Simulation summary

tetradymite-type Sb2SeTe2 in R-3m, 2D sheet, number of layers: 3 | LDA | EA: 4.69 eV
1T-SnSSe, 2D sheet, number of layers: 4 | PBEsol (remark: doubtful) | EA: 5.92 eV
silicon nitride, (0001) slab, thickness t ≈ 7 Å | LDA | EA: 4.23 eV
hafnium silicate(110) surface in I41/amd, 4.7 Å thin film | PBE | EA: 3.89 eV
GeSb2Se2Te2, V_Ge^{0} center in a sheet, 28-atom supercell | rVV10 (remark: doubtful) | EA: 5.20 eV
MoS2, sheet | r²SCAN+rVV10 | EA: 4.38 eV
MgCdSe2 in R-3m, (11-20) surface, 7.9 Å film | PBEsol | EA: 4.52 eV
CdGeI6 in P312, 2D sheet, number of layers: 2 | r²SCAN+D3(BJ) | EA: 5.96 eV
MoSSe in P-3m1, 2D sheet, number of layers: 5 | vdW-DF-cx (remark: doubtful) | EA: 4.62 eV
ordered Ga0.5Al0.5P(11-20) surface in R3m, 9.7 Å thin film | WC | EA: 4.42 eV
ZrSeTe, 2D sheet | HSE06 | EA: 4.81 eV
monoclinic indium monoselenide, 2D sheet, number of layers: 2 | LAK | EA: 3.63 eV; vs measured: InSe (layered, R3m): electron affinity = 4.45 eV (few layers)
ordered Si0.5Ge0.5(001) surface in Pmma, H-capped slab of thickness 5.5 Å | LDA | EA: 3.56 eV
InGaSe2 in Cm, sheet, 1 layer | r²SCAN+D3(BJ) (remark: doubtful) | EA: 4.08 eV
galena (lead sulfide), (001) facet, 5.9 Å thin film | PBEsol | EA: 2.89 eV; vs measured: PbS (Fm-3m): electron affinity = 4.6 eV (300 K)
orthorhombic lanthanum scandate(001) surface in Pnma, 8.5 Å thin film | PBEsol | EA: 2.15 eV
AlGaO3(0001) surface in R-3, 13.4 Å thin film | PBE | EA: 3.03 eV
ordered Zn0.5Cd0.5O(110) surface in P4/mmm, 9.0 Å thin film | r²SCAN+D4 | EA: 4.35 eV
ZnSiS3 in Cc, (010) surface, 11.1 Å film | PBE | EA: 4.23 eV
GaAlAsBi(11-20) surface in R3m, 4.3 Å thin film | PBE+D3(BJ) | EA: 3.63 eV
Al2Ga2SbAs3(11-20) surface in R3m, 10.4 Å thin film | PBE0 | EA: 3.78 eV
SnCaF2I2 in P4mm, 2D sheet, layer count 1 | LDA (remark: doubtful) | EA: 3.83 eV
ordered InSe0.75S0.25 in C2/m, 2D sheet, layer count 1 | PBE+D3(BJ) (remark: doubtful) | EA: 4.45 eV
Mg5S3Se2 in R3m, (11-20) surface, 8.2 Å film | PBEsol | EA: 3.38 eV